[DFT (r2SCAN)] Ga4Pt9Mn6 (space group No. 123): V/N = 15.2 Å3/atom
[DFT (r2SCAN)] Sn2RhY (space group No. 63): V/N = 23.4 Å3/atom
[r2SCANh] MoSb2O6 (space group No. 2): V/N = 14.3 Å3/atom; vs lab value: volume 14.04 Å³/atom (diffraction)
[HSEsol] RbBeAuS2 (space group Fmmm): calculated lowest direct bandgap = 3.31 eV, calculated electronic band gap E_g with SOC included = 2.69 eV, density ρ = 5.06 g/cm3, energy relative to competing phases = 45 meV/atom
[DFT (r2SCAN)] Cd2Y (space group No. 65): bulk modulus B = 56 GPa
[DFT (r2SCAN)] Hg2SO4 (dimercury sulfate) (space group No. 3), no spin: V/N = 18.4 Å3/atom; vs lab value: Hg2SO4 (P2/c): volume 16.59 Å³/atom (295 K, diffraction)
[DFT (r2SCAN)] tolovkite (IrSbS) (space group No. 198): V/N = 18.7 Å3/atom; vs lab value: IrSbS (Pca21): volume 18.23 Å³/atom (diffraction)
[DFT (r2SCAN)] AlZr2N (space group No. 194): elastic shear modulus = 104 GPa, modulus of elasticity in tension = 254 GPa